Sr3WO6 (P21/c) was studied in r2SCANh, where its volume equals 15 Å³/atom.
Cd3SeS2 (I4/mmm) was studied in r2SCAN+rVV10, where its volume equals 21 Å³/atom.
Within DFT (r2SCAN), Sr2Pb (Pnma) is found to have a volume of 40 Å³/atom.
Within DFT (r2SCAN), PaFeBi (F-43m) is found to have a volume of 23 Å³/atom.
TlAg4S3 (P4/mmm) was studied in DFT (r2SCAN), where its volume equals 22 Å³/atom.
VCr2MnAl (R3m) was studied in DFT (r2SCAN), where its volume equals 13 Å³/atom.
HgVO3 (P-1) was studied in DFT (r2SCAN), where its volume equals 15 Å³/atom.
Within r2SCAN+rVV10, HgSbTeO6 (P312) is found to have a volume of 14 Å³/atom.
Sr3Ir2O8 (P-62c) was studied in DFT (r2SCAN), where its volume equals 14 Å³/atom.
Within DFT (r2SCAN), LiZnP (F-43m) is found to have a volume of 15 Å³/atom. Experimentally, it has a volume of 16.08 Å³/atom (diffraction).
Li4Al2Ti5Nb4O25 (Cmc2_1) was studied in DFT (r2SCAN), where its volume equals 11 Å³/atom.
Sb4B2O9 (Pmmn) was studied in hybrid DFT (HSE06), where its volume equals 22 Å³/atom.
HgAsF6 (R-3) was studied in r2SCAN+rVV10, where its volume equals 14 Å³/atom.
Ba4CaTiNb2O12 (Cm) was studied in DFT (r2SCAN), where its volume equals 14 Å³/atom.
Within DFT (r2SCAN), Ca3Hf5N8 (R-3m) is found to have a volume of 12 Å³/atom.
Ga2Al (P-3m1) was studied in DFT (r2SCAN), where its volume equals 17 Å³/atom.